Calculated properties

crystal  space group  case  measured  method  remark  result
TiCuGeSi(100) surface  P4/nmm, tetragonal  9.0 Å slab  -  DFT-HSE06  doubtful: it includes the strain energy of another functional's geometry  surface energy 2.01 J/m2
CaAs2  Pnma  (010) surface, 3.8 Å film  -  mTASK  -  electron affinity 3.69 eV
pyrite-type RhO2  -  -  RhO2 (P42/mnm): formation enthalpy = -244.9 kJ/mol (powder, 298.15 K, solid-state EMF cell)  SevenNet-l3i5 (machine-learned potential)  -  formation energy -0.68 eV/atom
V3Al  Pm-3n  -  -  DFT-HSE06  -  density of states within about 0.4 eV of the Fermi level 0.715 states/eV per atom; spin polarisation near the Fermi level -46.42 %; largest spin moment on one atom 0.566 μB
WFe2Al(110) surface  P4/mmm, tetragonal  16.1 Å slab  -  DFT-HSE06  -  calculated band gap 0.00 eV
Sr3Ag2Zn2P4  P-3m1, trigonal  neutral Ag-site vacancy, 33 atoms per supercell, pure elements as reference  -  optPBE-vdW  doubtful: it includes the strain energy of another functional's geometry  formation energy 0.01 eV
La3Al2O7  I4/mmm, tetragonal  In-for-Al substitution, 1 out of 8  -  r²SCAN+rVV10  -  substitution energy 5.31 eV
Cd6S5Se  P-4m2, tetragonal  Hg-for-Cd substitution (site 1 of 3), 1 out of 12  -  SevenNet-0 (machine-learned potential)  -  substitution energy 1.06 eV
W2Co3Pt4  C2/m  (100) surface, 12.1 Å film  -  vdW-DF2  -  density of states within about 0.2 eV of the Fermi level 0.932 states/eV per atom; spin polarisation near the Fermi level -19.88 %; largest spin moment on one atom 1.508 μB
Cs2TlAs  P21/m  (010) surface, 9.9 Å film  -  DFT-HSE06  -  calculated band gap 0.97 eV
CsBrClF  P63mc, hexagonal  -  -  SevenNet-l3i5+D3(BJ) (machine-learned potential)  -  volume 37.4 Å³/atom
Mg2TaAlB8  P6/mmm, hexagonal  neutral antisite Mg on the Al sublattice, 48 atoms per supercell, pure elements as reference  -  MACE-MPA-0 (machine-learned potential)  -  formation energy 0.08 eV
In5N3As2(11-20) surface  R-3m, rhombohedral  5.2 Å slab  -  DFT-HSE06  doubtful: this k-mesh is coarse for a metal  electron affinity 3.77 eV
CaSn2Se3  C2/m, monoclinic  -  -  PET-OMat-S (machine-learned potential)  without LO-TO splitting  highest zone-center phonon frequency 175 cm-1
Al5InGa6O18  P1, triclinic  -  -  DFT-HSE06  -  onset of strong absorption (10 per μm) 5.891 eV; reflectance at 589 nm 6.076 %; refractive index at 589 nm 1.654; extinction coefficient at 589 nm 0.000; refractive index at 193 nm 1.885; extinction coefficient at 193 nm 0.225
SnTe3  P4/mmm  (110) surface, 9.4 Å film  -  DFT-HSE06  doubtful: it includes the strain energy of another functional's geometry  surface energy 0.12 J/m2
In2Al3Sb5(100) surface  I-4m2, tetragonal  4.5 Å slab  -  HISS  -  calculated smallest direct gap 2.003 eV
Sc4C3  I-43d, cubic  F-for-C substitution, 1 out of 12  -  DFT-PBEsol  doubtful: the moment doesn't fit the electron count, so bands are partly filled on this k-mesh  net spin moment of the cell 1.243 μB; largest spin moment on one atom 0.082 μB
alpha′-Ag3In  Pm-3m, cubic  Ga-for-In substitution, 1 out of 8  -  DFT (LDA)  doubtful: it includes the strain energy of another functional's geometry  substitution energy 0.21 eV
HfTe4  P4/mcc, tetragonal  -  -  DFT-HSE06  -  volume 31.8 Å³/atom
NiAs-type NbS  P63/mmc  -  -  HISS  -  density of states within about 0.4 eV of the Fermi level 0.465 states/eV per atom
Sr5InGa5  P-6m2, hexagonal  neutral Ga interstitial, 33 atoms/cell  -  DFT-r2SCAN  -  density of states within about 0.4 eV of the Fermi level 0.423 states/eV per atom
SiO2  C2/m, monoclinic  -  SiO2 (P3221): optical gap = 9.65 eV (low-loss EELS onset)  DFT-HSE06  -  calculated widest gap near the Fermi level 7.586 eV; calculated gap between filled and empty levels 7.586 eV
HfW2O8  C2/m, monoclinic  -  -  r²SCAN+D3(BJ)  doubtful  hole mass (harmonic mean over directions) 3.592 m_e
TiRh6Al5  Cmmm  (010) surface, 6.3 Å film  -  DFT-HSE06  -  calculated band gap 0.00 eV
MoN  P31c, trigonal  -  -  AM05  -  density of states within about 0.4 eV of the Fermi level 0.392 states/eV per atom
CaNiSi3(100) surface  I4mm, tetragonal  4.0 Å slab  -  BEEF-vdW  doubtful  density of states within about 0.2 eV of the Fermi level 0.583 states/eV per atom
Cs2SnBrI3  Immm  (100) surface, 8.6 Å film  -  DFT-r2SCAN  doubtful: the k-mesh, or the interpolation on it, may be too coarse  surface energy 0.11 J/m2
Ti2Sn  I4/mmm  (001) surface, 9.0 Å film  -  DFT (LDA)  -  density of states within about 0.2 eV of the Fermi level 2.345 states/eV per atom
Ir8AgPtCu2  Imm2, orthorhombic  -  -  GAM  -  density of states within about 0.4 eV of the Fermi level 1.346 states/eV per atom; energy of mixing from Ir4AgCu and Ir4PtCu in the Amm2 structure 0.615 meV/atom
β-U2N3(0001) surface  -  11.3 Å slab  -  DFT (LDA)  -  density of states within about 0.2 eV of the Fermi level 1.315 states/eV per atom; spin polarisation near the Fermi level 63.13 %; largest spin moment on one atom 1.108 μB
CoNi7Ge4  Pm  Ag substituting for Ni (site 2 of 7), 1 in 14  -  AM05  doubtful: it includes the strain energy of another functional's geometry  substitution energy 1.69 eV